VSnF8 [Imm2] / r²SCAN+rVV10 / rigidity modulus 19 GPa / Young's modulus 47 GPa
Al2Ru [Fddd] / DFT-r2SCAN / bulk modulus K 184 GPa
Fe2P-type Mn2P [P-62m] / DFT-r2SCAN / formation energy from the elements -0.5 eV per atom
KVCl2F2 [P4/mbm] / r²SCAN+U / net magnetization 0.0 μB/atom
BePbO2 [P3_121] / r²SCANh / computed lowest direct bandgap 2.87 eV / mass density 8.35 g/cm3
Ta2Mo2O11 [R-3m] / DFT-HSE06 / computed electronic band gap 4.1 eV
Tc4TaTi4 [I4mm] / DFT (LDA) / atomic volume 14 Å³ per atom
CsCl-type ScAs [Pm-3m] / DFT-r2SCAN / atomic volume 19 Å³ per atom; vs observed: ScAs (Fm-3m): volume 20.39 Å³/atom (diffraction)
AgMgLi2 [Fm-3m] / DFT-PBE / atomic volume 17 Å³ per atom
MgCdSe2O6 [P2_1/c] / G0W0@r²SCAN (with r²SCAN's spin-orbit coupling added) / computed G0W0+SOC direct band gap 6.19 eV / computed E_g,dir − E_g (G0W0+SOC) 0.11 eV
HfZrS2 [P-6m2], no spin / DFT-r2SCAN / atomic volume 18 Å³ per atom
3R-NbS2 [R3m] / r²SCAN+rVV10 / formation energy from the elements -1.2 eV per atom; vs observed: NbS2 (phase not stated): formation enthalpy -356 kJ/mol (298.15 K)
CuPtSc [Pnma] / DFT-r2SCAN / mass density 10.18 g/cm3 / energy above the convex hull of competing phases 51 meV/atom / energy of cohesion 5.36 eV per atom / D(E_F) 0.46 per eV per atom
LuO2H [Pmn2_1] / r²SCAN+rVV10 / mass density 8.04 g/cm3 / energy above the convex hull of competing phases 34 meV/atom / energy of cohesion 6.01 eV per atom
PbCs [Pm-3m] / DFT-PBE / mass density 4.35 g/cm3 / energy of cohesion 1.24 eV per atom
Al2TiZr5 [I4/mmm] / DFT-r2SCAN / formation energy from the elements -0.3 eV per atom
UBO4 [I4_1/amd] / r²SCAN+U / computed electronic band gap 1.3 eV
Tl2NbVCl6 [P-3m1] / r²SCAN+rVV10 / net magnetization 0.0 μB/atom
AgHfF6 [C2/m] / DFT-r2SCAN / mass density 4.65 g/cm3 / energy of cohesion 4.78 eV per atom
TlKS [P2_1/m] / an optimally tuned hybrid (PBE-based) / tuned short-range Fock exchange fraction α 26.6 % / mean-square spread of the Wannier orbital chosen for optimal tuning 4.71 Å²
NaTl2MoF6 [Fm-3m] / DFT-PBE / mass density 6.30 g/cm3 / energy above the convex hull of competing phases -17 meV/atom / energy of cohesion 4.05 eV per atom; vs observed: density 6.45 g/cm³ (elpasolite, powder)
ZrIrP [P-62m] / DFT-r2SCAN / largest local moment 0.05 μB / magnetization 0.02 T / Fermi-level spin polarization magnitude 25 % / FM stabilisation energy against the most favourable competing order 0.0 meV per magnetic atom
InHgBa [Pnma] / DFT-r2SCAN / net magnetization 0.0 μB/atom
LuNd4Li5Se2S8 [P1] / DFT-r2SCAN / atomic volume 24 Å³ per atom